Simulation summary

CSi3O8 [R3m] by DFT (PBEsol) → calculated bandgap energy 5.09 eV
Sn2CuCoHf2 [P3m1] by DFT (PBE) → calculated bandgap energy 0.00 eV
SiCO4 [P21] by DFT-LDA → calculated bandgap energy 6.75 eV
ZrSi3O8 [P3m1] by r²SCAN+rVV10 → calculated bandgap energy 4.86 eV
wurtzite ZnSe [P63mc] by HSE06 hybrid DFT → calculated bandgap energy 2.50 eV; vs observed: band gap 2.8 eV (wurtzite, 300 K, direct)
GaTaC2 [P63mc] by PBE0 → calculated bandgap energy 1.77 eV
MoW2N3 [R3] by DFT (PBE) → calculated bandgap energy 0.00 eV
Al2AsBi [P3m1] by HSE06 hybrid DFT (remark: doubtful: the step to a band edge, which was taken from another method's bands, may not hold here) → calculated bandgap energy 0.25 eV
pyrargyrite Ag3SbS3 [R3c] by HSE06@PBE → calculated bandgap energy 1.23 eV; vs observed: band gap 1.8 eV (pyrargyrite)
4H-SnS2 [P63mc] by DFT-LDA → calculated bandgap energy 0.88 eV; vs observed: band gap 2.22 eV (4-layer polytype, optical absorption)
Al3InN4 [C2/m] by DFT (PBEsol) → calculated bandgap energy 1.86 eV
SnO, 2D sheet by rSCAN → calculated bandgap energy 3.38 eV